- Cu7Sn [Fm-3m, no. 225]: MACE-MPA-0 (machine-learned potential) lowest q = 0 optical phonon frequency ν_opt (minus sign if imaginary) 79.41 cm⁻¹
- Mg4LaCd [P4/mmm, no. 123]: DFT (r2SCAN) cell volume per atom 24.7 Å³/atom
- HfTiN2 [Pmma, no. 51]: DFT (r2SCAN) electrical resistivity at 300 K 28.1 μΩ cm
- CSi7 [Cm, no. 8]: DFT (PBEsol) DOS within ~0.2 eV of EF 0.068 states/eV per atom
- Rb2CsTeH [P4/mmm]: mTASK harmonic average of the effective mass of holes over crystal directions 1.099 m_0
- YAgS2 [C2, no. 5]: DFT (r2SCAN) unit cell dimension a 6.832 Å, lattice constant b 4.067 Å, unit-cell edge length c 6.502 Å, calculated density 4.881 g cm⁻³, mean nearest-neighbour distance 2.649 Å, β (conventional cell) 100.7 degrees
- Zn4SeS2Te [Cm, no. 8], under uniaxial strain of +3.6% in the [100] direction, other dimensions fixed: PET-OMat-S (machine-learned potential) lowest q = 0 optical phonon frequency ν_opt (minus sign if imaginary) 49.79 cm⁻¹
- RuSn [Pm-3m, no. 221]: DFT (r2SCAN) calculated density 11.01 g cm⁻³, mean nearest-neighbour distance 2.782 Å, unit cell dimension a 3.212 Å, avg. NN distance at the Sn site (8 neighbors) 2.782 Å
- BaAuSn [P63/mmc], +0.75% biaxial strain in the (11-20) plane: hybrid DFT (HSE06) cell volume per atom 32.8 Å³/atom
- Mg2Hg2Te3Se [Fmm2, no. 42]: hybrid DFT (HSE06) calculated density 5.779 g cm⁻³, mean nearest-neighbour distance 2.700 Å, unit cell dimension a 9.079 Å, lattice constant b 9.109 Å, unit-cell edge length c 12.67 Å, average distance from Te to its 4 nearest neighbors 2.812 Å
- Cu3SnTe4 [I-42m, no. 121]: DFT-LDA DOS within ~0.2 eV of EF 0.407 states/eV per atom
- In2P2S2Te5Se [P1, no. 1]: DFT (PBEsol) (remark: doubtful) average ε∞ 12.24, orientationally averaged refractive index in the long-wavelength limit 3.498
- LiSnN [P6_3mc, no. 186]: DFT (PBEsol) formation enthalpy -0.29 eV/atom
- SrGa2Se2Te2 [Cccm, no. 66]: DFT (r2SCAN) (remark: without LO-TO splitting) top zone-centre optical mode 266 cm⁻¹
- α-oxygen (O), under 4.5 GPa pressure: PBEsol+D3(BJ) lowest q = 0 optical phonon frequency ν_opt (minus sign if imaginary) 190.7 cm⁻¹
- GaAl6As7 [I-4m2, no. 119]: hybrid DFT (HSE06) theoretical lowest direct band-gap energy E_dir 2.122 eV
- K2MgH3F [Immm, no. 71]: PET-MAD-S 1.6+D3(BJ) (machine-learned potential) VRH shear modulus G 25.23 GPa, Hill-averaged Young's modulus 59.27 GPa, Poisson's ratio (Voigt–Reuss–Hill average) 0.174, isotropic aggregate VP 5.709 km s⁻¹, aggregate shear-wave velocity VS 3.585 km s⁻¹, Debye temperature (elastic) 476.0 K
- Ti2S4Br3Cl [P1, no. 1], constrained to the Hf2S4Br3Cl lattice: HSE06+D3(BJ) theoretical band gap 1.83 eV
- α-NaFeO2-type SrHfN2: DFT (r2SCAN) unit cell dimension a 3.336 Å, unit-cell edge length c 17.71 Å, calculated density 8.586 g cm⁻³, mean nearest-neighbour distance 2.345 Å [expt.: a = 3.345, c = 17.678 Å (powder X-ray diffraction)]
- L21 Co2FeSi, -1.2% [001] uniaxial strain: OFR2 cell volume per atom 10.7 Å³/atom
- ilmenite NiTiO3 [R-3], -1% uniaxial strain along [0001]: SCAN+rVV10 (remark: not the ground state) maximum atom-resolved spin moment 1.663 μB [expt.: unstrained NiTiO3 (trigonal, R-3): ordered moment = 2.2 μB (for Ni, 4.2 K)]
- Ta3In [P4/mmm, no. 123], biaxial ε∥ = +2.4%, (100) plane: WC cell volume per atom 18.9 Å³/atom
- MgCd3Se4 [P-43m, no. 215]: DFT (PBEsol) (remark: without LO-TO splitting) top zone-centre optical mode 274 cm⁻¹
- RbYTe2 [P6_3/mmc, no. 194]: DFT-LDA formation enthalpy -1.42 eV/atom